Simulation summary

- hexagonal NaTaO₂ [P6₃/mmc]: PBEsol formation energy per atom -2.3 eV/atom
- tetragonal zinc tin antimonide [I4̄2d], (110) biaxial strain, ε = -3%: MACE-MPA-0 (machine-learned potential) volume 31 Å3/atom
- Ca2CrSbO6 [C2/m]: PBEsol net magnetic moment μ 0.3 Bohr magnetons per atom; vs experiment: Ca2CrSbO6 (P21/c): saturation moment per atom 0.236 μB (powder, 5 K, magnetometry)
- tetragonal Mn₃FePt₂ [P4/mmm]: LDA (VWN) calculated Eg 0.0 eV
- monoclinic Co₃PtPd₃Al [C2/c]: PBEsol near-Fermi-level density of states (DOS, window half-width ≈ 0.4 eV) 1.093 states/eV per atom, spin polarisation near the Fermi level -64.67 %, largest local magnetic moment (spin contribution) 1.742 μ_B
- cubic MoCu₃S₄ [P4̄3m], using the MoCu₃Se₄ cell parameters: r²SCAN mean NN distance 2.317 angstrom, mean S-site bond distance (CN = 4) 2.356 angstrom
- monoclinic C₅H₅ClIAs [P2₁/m], pressurized to 3 GPa: PBEsol+D3(BJ) directional harmonic mean hole mass ⟨1/mh*⟩⁻¹ 1.243 m_0
- Hg3Bi2S2Cl8 [C2/m], -0.8% biaxial strain in the (100) plane: rev-vdW-DF2 electron effective mass 1.65 m_0